DFT results

## PtHfGe<sub>2</sub>(100) (Pmn2<sub>1</sub>), film 5.7 angstroms in thickness
PBEsol results
workfunction: 4.45 eV

## Mo<sub>3</sub>NbSe<sub>8</sub> (Pmm2)
LDA results
atomic volume: 19.9 Å^3/atom

## GaLaTe<sub>3</sub> (P3m1), neutral Te-on-Ga antisite defect, cell size N<sub>atoms</sub> = 35
optB88-vdW results
total magnetization of the cell: 0.957 μ_B
largest local spin magnetic moment μ<sub>spin</sub>: 0.322 μ_B

## In5P2As2Sb (I-4m2)
PET-MAD-S 1.6 (machine-learned potential) results
incompressibility: 56 GPa

## SnNa<sub>3</sub>, (100)-oriented slab, ~10 Å thick
PBEsol results
a-axis lattice constant: 4.800 Å
lattice parameter b: 9.512 Å
mean nearest-neighbor separation: 3.194 Å
out-of-plane distance between the outermost atoms: 7.674 Å

## MnFePd6 (Fm-3m), neutral Pd-on-Mn antisite, 32-atom cell
rVV10 results
electronic density of states near the Fermi level (within about 0.4 eV): 0.983 states/eV per atom
spin polarisation of the electronic states near the Fermi level: -31.27 %
total magnetization of the cell: 32.89 μ_B
largest local spin magnetic moment μ<sub>spin</sub>: 3.889 μ_B

## YSc2Al2N5 (Immm)
PBE results
calculated band gap: 0.56 eV

## ScSbSeSTe, sheet
PBE results
ΔE<sub>mix</sub> vs. isostructural 2D ScSbSe<sub>2</sub>Te and 2D ScSbS<sub>2</sub>Te: -0.225 meV/atom

## MgZn2-type Fe<sub>2</sub>Sc
r2SCAN results
electronic density of states near the Fermi level (within about 0.4 eV): 0.618 states/eV per atom
spin polarisation of the electronic states near the Fermi level: -24.49 %
largest local spin magnetic moment μ<sub>spin</sub>: 2.205 μ_B

## NiMnTe<sub>2</sub>(10-10) (P-3m1), film 6.9 angstroms in thickness
MS2 results
remark: doubtful: it includes the strain energy of another functional's geometry
surface energy σ: 0.45 J/m2

## ScZnAlO4 (R3m), (11-20) surface, 6.5 Å film
LDA results
calculated lowest direct band-gap energy E<sub>dir</sub>: 2.668 eV

## Ge<sub>2</sub>N<sub>2</sub>O, (110)-oriented slab, ~9 Å thick
PBE results
calculated band gap: 1.70 eV

## BiSbSTe<sub>2</sub> (R3m)
HSE06 results
calculated lowest direct band-gap energy E<sub>dir</sub>: 0.777 eV

## graphite (C) (P63/mmc)
LDA results
atomic volume: 8.3 Å^3/atom
experimental value: volume 8.82 Å³/atom (diffraction)

## NbTa<sub>2</sub>Si<sub>6</sub>(001) (C222), film 19.7 angstroms in thickness
r2SCAN results
electronic density of states near the Fermi level (within about 0.2 eV): 0.523 states/eV per atom

## AlGa<sub>2</sub>N<sub>3</sub> (Cmc2<sub>1</sub>), neutral N vacancy (site 3 of 3), 24-atom simulation cell, with respect to the elemental phases
PBE+D3(BJ) results
remark: doubtful: it includes the strain energy of another functional's geometry
ΔE<sub>f</sub>: 4.04 eV

## NbHfSe<sub>4</sub> (P2/m), two-dimensional structure, 2 monolayers
PBE+D3(BJ) results
mean nearest-neighbor separation: 2.618 Å
out-of-plane distance between the outermost atoms: 9.382 Å
average layer-to-layer distance: 6.078 Å

## TiZrGeSi<sub>3</sub> (C2)
LDA results
electronic density of states near the Fermi level (within about 0.2 eV): 0.360 states/eV per atom

## indium(II) telluride (InTe) (R3m), two-dimensional structure, 1 ML
PBE+D3(BJ) results
energy of cleavage: 0.31 J/m2

## NbWS2Se2 (P3m1)
rev-vdW-DF2 results
a-axis lattice constant: 3.309 Å
c lattice constant: 12.57 Å

## quartz (silicon(IV) oxide) (P3<sub>2</sub>21), (0001) face, film 9.1 angstroms in thickness
PBEsol results
VBM depth below vacuum: 8.40 eV
experimental value: SiO2 (amorphous): ionisation energy 9.4 eV

## CuNbZrLi(010) (Pmm2), film 15.2 angstroms in thickness
r2SCAN results
electronic density of states near the Fermi level (within about 0.2 eV): 0.853 states/eV per atom

## ZnLaSbO, (100)-oriented slab, ca. 8 Å thick, in the ordered crystal's own setting, outermost Sb sites occupied by Bi
PBEsol results
electron affinity (EA): 2.60 eV

## ilmenite-type zinc metagermanate, neutral interstitial Ge, 40-atom simulation cell, with respect to the elemental phases
PET-OMat-S (machine-learned potential) results
ΔE<sub>f</sub>: 5.58 eV